First-principles data

| formula | space group | system | functional | remark | result | experimental value |
|---|---|---|---|---|---|---|
| AgSO3F | C2/m | - | SevenNet-l3i5+D3(BJ) (machine-learned potential) | - | atomic volume 14.6 A^3/atom | - |
| TaNb2CN2 | C2 | O substituting for C, under +2.4% of biaxial strain in the (100) plane (on the ordered crystal's own axes), 1 in 4 | LDA | - | mean density of states in a window of roughly ±0.4 eV centred on E_F 0.289 states/eV per atom | - |
| CsMgCl3 | R-3m | - | PBE0@PBE | - | theoretical VBM–CBM gap 7.19 eV | CsMgCl3 (P63/mmc): band gap 8.5 eV |
| MgAg3 | I4/mmm | neutral magnesium-on-silver antisite defect (MgAg) (site 1 of 2), in the silver-rich limit, using a cell of 32 atoms | PBE+D3(BJ) | doubtful: it includes the strain energy of another functional's geometry | E_f 0.53 eV | - |